Simulation summary

YPdP (space group P6$_{3}$/mmc) ((0001) plane strained biaxially by +2%) was studied in DFT (PBEsol), where its volume equals 18.6 Å³/atom. Within evGW0@r2SCAN, 3R-MoSe$_{2}$ (space group R3m) is found to have a calculated smallest direct gap of 2.033 eV. As measured, MoSe2 (P63/mmc) has a smallest direct gap of 1.54 eV (spectroscopic ellipsometry). Within HSE06 hybrid DFT, NaH$_{2}$SI (space group Pmma) is found to have a formation energy of -0.69 eV/atom. Co$_{4}$CuAgAl$_{2}$ (space group Cmmm) ((001) plane strained biaxially by +3%) was studied in PBEsol+SOC, where its density of states within about 0.2 eV of the Fermi level equals 1.470 states/eV per atom, its largest spin moment on one atom equals 1.198 μB and its largest orbital moment on one atom, in size equals 0.109 μB. SrCaAu2P2 (space group Imm2) was studied in r2SCAN meta-GGA, where its volume equals 22.0 Å³/atom. Within PET-OMat-S (machine-learned potential), YScIn$_{2}$N$_{4}$ (space group P4/mmm) is found to have a volume of 13.2 Å³/atom. Ta3Nb3Ir2 (space group R32) was studied in DFT (PBEsol), where its resistivity at 300 K equals 33.2 μΩ cm. Al$_{2}$CO (space group R$\bar{3}$m) ((10$\bar{1}$0) plane strained biaxially by +0.75%) was studied in GW (G₀W₀@r2SCAN), where its calculated smallest direct gap equals 2.062 eV. Within HSE06 hybrid DFT, Nb$_{2}$Cr$_{3}$Mo (space group R$\bar{3}$m) ((0001) plane strained biaxially by +0.5%) is found to have a calculated band gap of 0.00 eV. Within r2SCAN+rVV10, Pb2BiInS5 (space group Cmc21) is found to have a volume of 24.7 Å³/atom. Within mBEEF, Ag$_{2}$CdZn$_{3}$AlGaS$_{8}$ (space group P1) (remark: doubtful: it includes the strain energy of another functional's geometry) is found to have an energy of mixing from Ag2CdZn3Ga2S8 and Ag2CdZn3Al2S8 in the P1 structure of 0.206 meV/atom. Within DFT (PBEsol), body-centered cubic Li (uniaxial [001] strain of +1.2%) is found to have a resistivity times mean free path, ρλ (in the basal plane) of 9.399 10⁻¹⁶ Ω m², a resistivity times mean free path, ρλ (along c) of 9.409 10⁻¹⁶ Ω m², an energy relative to the unstrained cell of -0.047 meV/atom and a uniaxial stress, positive in tension of -0.042 GPa. Within DFT (PBEsol), Pb4SSeTe2 (space group Pmm2, orthorhombic) (remark: doubtful: the gap is so narrow that the bands may be inverted) is found to have an electron effective mass of 0.13 m_e. LiVCoAl (space group F$\bar{4}$3m) was studied in PET-OMat-S (machine-learned potential), where its formation energy equals -0.28 eV/atom. W$_{2}$IrPt (space group I4/mmm) was studied in r2SCAN+SOC, where its formation energy equals -0.23 eV/atom. Within HSE06 hybrid DFT, Mn$_{2}$CdHgS$_{3}$Se (space group Pm) (lattice fixed to that of Zn$_{2}$CdHgS$_{3}$Se) is found to have a lowest optical phonon at the zone centre (negative if imaginary) of 21.48 cm⁻¹.